First-principles data

MoCoGe2 (100) surface (P21, #4), 14.5 Å film / GGA-PBEsol / work function 4.61 eV
MnBaGe (100) surface (P4/nmm, #129), 3.9 Å film / GGA-PBE (remark: doubtful: this method may have relaxed the cell to another structure than the given one) / work function 3.56 eV
MoW (010) surface (Cmmm, #65), 4.5 Å film / r2SCAN meta-GGA / work function 4.57 eV
Ba3Ge2 (100) surface (P43212, #96), 12.5 Å film / GGA-PBEsol / work function 2.49 eV
tetragonal Zr2Cu (001) surface, 22.1 Å film / DFT-LDA / work function 4.16 eV
CrCuF4 (100) surface (Cmmm, #65), 10.1 Å film / GGA-PBE / work function 5.50 eV
AuScGe (11-20) surface (P63mc, #186), 6.5 Å film / r²SCAN+SOC (remark: doubtful: the cells may differ in a second way, such as a distortion that only some of them made, so their differences needn't come from the stated change) / work function 4.48 eV
Li3Al2 (R-3m), (0001) surface, 4.7 Å film / r2SCAN meta-GGA / work function 2.76 eV
Y2C2IBr, substitutional selenium impurity at the bromine site in a sheet, 1 in 4 / rev-vdW-DF2 (remark: doubtful) / work function 4.23 eV
WC-type MoP (11-20) surface, 11.2 Å film / GGA-PBE / work function 4.69 eV
TaC, (11-20) film, about 8 Å thick, with W for the outermost Ta / GGA-PBEsol / work function 4.65 eV
PbSi2Ge3 (P3m1), (11-20) surface, 4.1 Å film / GGA-PBE / work function 4.49 eV
Pb2Mg2Ba (100) surface (P4/nmm, #129), 7.4 Å film / GGA-PBEsol / work function 3.63 eV
VS2 (P-3m1, #164), sheet, 3 layers / PBE+D3(BJ) / work function 5.52 eV
AlGaCo2, (110) film, about 8 Å thick, with Sn for the outermost Al / GGA-PBEsol / work function 4.62 eV
WSeTe, Sb substituting for W in a sheet, 1 in 12 / vdW-DF-cx (remark: doubtful) / work function 5.03 eV
D019 Co3Nb (0001) surface, 8.3 Å film / WC / work function 5.07 eV
Al4Sr (100) surface (I4/mmm, #139), 13.2 Å film / r²SCAN+D4 / work function 3.65 eV; vs experimental value: Al4Sr (body-centred tetragonal, I4/mmm): work function = 3.05 eV (film, (001) face, UPS secondary electron cutoff)
NiPdSi2 (110) surface (Pmm2, #25), 9.1 Å film / GGA-PBEsol / work function 4.81 eV
CoIrGeSi (001) surface (P21, #4), 9.4 Å film / GGA-PBEsol / work function 4.99 eV
SnFe3, (0001) film, about 8 Å thick / r2SCAN meta-GGA / work function 4.57 eV
Co2Ir (100) surface (Immm, #71), 6.4 Å film / GGA-PBEsol (remark: doubtful) / work function 4.74 eV
MoTe2 (P21/m), sheet, 1 layer / PBE+D3(BJ) / work function 4.45 eV; vs experimental value: MoTe2 (1T' (monoclinic), P21/m): work function = 4.5 eV (film, UPS)
Ru2Pt (Immm), (001) surface, 12.4 Å film / r²SCAN+D3(BJ)-ATM / work function 4.29 eV
In2Au, (110) film, about 9 Å thick, with Pt for the outermost Au / GGA-PBE / work function 4.22 eV
Co2P (001) surface (Pnma, #62), 6.5 Å film / GGA-PBEsol / work function 4.96 eV
rutile IrO2 (110) surface, 6.3 Å film / r²SCAN+D3(BJ) / work function 5.99 eV
CdAg (11-20) surface (P-6m2, #187), 9.0 Å film / GGA-PBEsol / work function 4.15 eV
Au4Ti (001) surface (I4/m, #87), 4.0 Å film / GGA-PBE / work function 4.73 eV
AlNiCoTi (110) surface (P4mm, #99), 4.1 Å film / GGA-PBE / work function 4.12 eV
alpha-Ti3O5 (001) surface, 9.9 Å film / r2SCAN meta-GGA (remark: doubtful) / work function 3.03 eV
Pd2Rh (0001) surface (P-3m1, #164), 6.7 Å film / r2SCAN meta-GGA / work function 5.07 eV